Al2 Ga1 N3 (space group P$\bar{3}$m1, no. 164), uniaxially strained by +1% along [11$\bar{2}$0] | DFT-HSE06 | calculated smallest direct gap: 5.503 eV [experiment: Al2 Ga1 N3 (alloy, P63mc): band gap 4.87 eV (film, optical transmittance and reflectance)]
Al1 Ga1 In2 Se4 (space group I$\bar{4}$2m, no. 121) | HISS | calculated smallest direct gap: 0.486 eV
Cd3 Hg1 Te4 (space group R3m, no. 160), uniaxially strained by +1.5% along [1$\bar{1}$00] | DFT-HSE06 | calculated smallest direct gap: 0.856 eV | energy relative to the unstrained cell: 1.053 meV/atom | uniaxial stress, positive in tension: 0.642 GPa [experiment: Cd0.75Hg0.25Te (alloy, F-43m): optical gap 1.15 eV (film, electrodeposited as x = 0.72, annealed at 300 C with Hg loss, optical absorption)]
N2 Si1 (space group Pa$\bar{3}$, no. 205) | M05 | calculated smallest direct gap: 7.970 eV
Cs2PbClBr5 (space group I4mm) | DFT-HSE06 | calculated smallest direct gap: 1.622 eV
SrNbNO2 (space group P4mm), +1.5% shear strain between [100] and [001] | HSEsol | calculated smallest direct gap: 3.276 eV [experiment: unstrained SrNbNO2 (alloy, I4/mcm): band gap 1.9 eV (optical absorption edge)]
MoSnO4 (space group P213), -1.5% biaxial strain in the (001) plane | r²SCAN+SOC | calculated smallest direct gap: 3.100 eV
In3GaAl2N6 (space group P3m1), +1.2% biaxial strain in the (0001) plane | DFT-HSE06 | calculated smallest direct gap: 1.654 eV | energy relative to the unstrained cell: 3.778 meV/atom | mean in-plane stress, positive in tension: 3.801 GPa
Ag1 Cr2 O8 Sc1 (space group I$\bar{4}$m2, no. 119) | DFT-HSE06 | calculated smallest direct gap: 2.113 eV | hole mass (harmonic mean over directions): 2.653 m_e
Cd3 Mg2 Se1 Te4 (space group I$\bar{4}$m2, no. 119), pressurized to 2 GPa | DFT-r2SCAN | calculated smallest direct gap: 1.716 eV
Ag2 Ba1 Sb2 Sr1 (space group P$\bar{3}$m1, no. 164) | CAM-B3LYP | calculated smallest direct gap: 3.197 eV
delafossite silver indium oxide (space group R$\bar{3}$m, no. 166), biaxially strained by -1.6% in the (11$\bar{2}$0) plane | DFT-HSE06 | calculated smallest direct gap: 2.725 eV [experiment: unstrained AgInO2 (3-layer polytype, R-3m): smallest direct gap 3.0 eV (powder, diffuse reflectance)]
half-Heusler TiPtGe (space group F$\bar{4}$3m, no. 216), +2% axial strain along [111] at fixed cross-section | revPBE0 | calculated smallest direct gap: 3.156 eV
Li2MgZnSb2 (space group P-4m2) | DFT-HSE06 | calculated smallest direct gap: 1.524 eV
Be2 Cd2 S1 Te3 (space group Pmm2, no. 25) | DFT-HSE06 | calculated smallest direct gap: 1.933 eV
Al4 As4 Ga2 N1 P1 (space group Cm, no. 8), strained +4.5% in shear between [001] and [010] | DFT-HSE06 | calculated smallest direct gap: 1.060 eV | energy relative to the unstrained cell: 7.107 meV/atom | shear stress: 2.532 GPa
Al3 Ga1 N4 (space group Cm, no. 8) | ωB97X | calculated smallest direct gap: 10.10 eV [experiment: Al3 Ga1 N4 (alloy, P63mc): band gap 5.2 eV (film, doped, 295 K, photoluminescence)]
Ca4 Cl1 I1 N2 (space group P$\bar{6}$m2, no. 187) | GW (G₀W₀@r²SCAN) | calculated smallest direct gap: 3.851 eV
Cu2GaAlSe4 (space group I-4), +3.6% shear strain between [110] and [001] | AM05 | calculated smallest direct gap: 0.523 eV
ZnCd5Se2Te4 (space group P3m1) | AM05 | calculated smallest direct gap: 0.278 eV
Cd5 S1 Te4 (space group I$\bar{4}$m2, no. 119) | DFT-HSE06 | calculated smallest direct gap: 1.446 eV
Al2 B4 N3 P3 (space group C222, no. 21) | MN12-SX | calculated smallest direct gap: 1.535 eV
titania (TiO$_2$) (space group Pna2$_1$, no. 33), +2% axial strain along [010] at fixed cross-section | DFT-HSE06 | calculated smallest direct gap: 4.848 eV [experiment: unstrained TiO2 (anatase, I41/amd): smallest direct gap 3.5 eV]
lithia (Li$_2$O) (space group P4$_2$/mnm, no. 136), biaxially strained by +2% in the (001) plane | DFT (LDA) | calculated smallest direct gap: 3.242 eV
rock-salt SnTe (space group Fm-3m), -2.25% uniaxial strain along [001], other dimensions held | HISS | calculated smallest direct gap: 0.232 eV [experiment: unstrained SnTe (rock salt, Fm-3m): band gap 0.18 eV]
Ge2 Hf1 O8 Zr1 (space group I$\bar{4}$m2, no. 119), biaxially strained by +1.6% in the (100) plane | optB88-vdW | calculated smallest direct gap: 4.128 eV
As4 S8 Si1 (space group F$\bar{4}$3m, no. 216), pressurized to 0.5 GPa | DD-PBE0 | calculated smallest direct gap: 2.200 eV
Cu2SiTe3 (space group Cmc21) | DFT-PBEsol | calculated smallest direct gap: 0.577 eV
Li1 Na1 S1 (space group P4$_2$/mmc, no. 131) | RS-DDH | calculated smallest direct gap: 4.946 eV
Al2 In1 N4 Sc1 (space group C2/m, no. 12), biaxially strained by +0.8% in the (100) plane | evGW@r²SCAN | calculated smallest direct gap: 3.937 eV
Mg5 S3 Se2 (space group I$\bar{4}$m2, no. 119) | DFT-HSE06 | calculated smallest direct gap: 3.904 eV
Li1 N1 O1 Zr1 (space group Pmmn, no. 59) | DFT-HSE06 | calculated smallest direct gap: 2.935 eV